rSCAN predicts that KAu (Fm-3m) has a calculated smallest direct gap of 2.676 eV.
LDA predicts that triclinic ScAsS3Se (P1) (keeping the GaAsS3Se lattice) has a calculated smallest direct gap of 1.270 eV.
PBEsol gives 4H-silicon carbide (uniaxial strain ε = +1.6% along [11-20]) a calculated smallest direct gap of 3.221 eV. Experiment gives unstrained SiC (cubic, F-43m) a smallest direct gap of 6.0 eV (300 K).
HISS predicts that monoclinic InGa2As3 (C2/m) has a calculated smallest direct gap of 1.177 eV.
DD-r2SCANH+SOC predicts that tetradymite (Bi2Te2S) (R-3m) (uniaxial strain ε = -3% along [11-20]) has a calculated smallest direct gap of 0.197 eV. Experimentally, unstrained Bi2Te2S (R-3m) has a band gap of 0.22 eV (polycrystal, from the Seebeck coefficient against temperature).
HSE06 predicts that tetragonal silicon ditelluride (SiTe2) (I-42d) has a calculated smallest direct gap of 2.245 eV.
PBEsol predicts that trigonal MgLaCuP2 (P3m1) (keeping the MgYCuP2 lattice) has a calculated smallest direct gap of 1.009 eV.
HSE06 gives trigonal Al3NPAs (P3m1) (at p = 4 GPa) a calculated smallest direct gap of 0.218 eV.
HSE06 gives Zn3Cd2In2S8 (F222) a calculated smallest direct gap of 2.333 eV.
BLYP gives orthorhombic ordered Sn0.75Si0.25O2 (Cmmm) (keeping the Sn3GeO8 lattice) a calculated smallest direct gap of 0.258 eV.
HSE06 predicts that cubic cadmium oxide (CdO) (Fm-3m) has a calculated smallest direct gap of 2.228 eV. Experiment gives CdO (Fm-3m) a smallest direct gap of 2.22 eV (polycrystal, optical, degenerate n-type, annealed at 800 C, Burstein-shifted, photocurrent spectroscopy).
rSCAN predicts that cubic ZnY2O4 (Fd-3m) has a calculated smallest direct gap of 3.186 eV.
B3LYP gives half-Heusler ScPdBi a calculated smallest direct gap of 0.993 eV.
MS2 predicts that monoclinic Mg2Bi2O7 (C2/m) has a calculated smallest direct gap of 0.777 eV.
MVS gives cubic LiYPdGe (F-43m) (keeping the LiYPdSn lattice) a calculated smallest direct gap of 0.608 eV.
HSE06 predicts that rhombohedral Ir4P4Te3S (R3) (-3% (0001) biaxial strain) has a calculated smallest direct gap of 2.200 eV, an energy relative to the unstrained cell of 33.89 meV/atom and a mean in-plane stress, positive in tension of -10.83 GPa.